Computed values

Experimentally, CaMgAsO4F (C2/c) at ambient pressure has a volume of 12.11 Å³/atom (diffraction). At the rMS-RPBEl level, tilasite (CaMgAsO4F) (under an applied pressure of 8 GPa) shows a volume of 11.9 Å3/atom.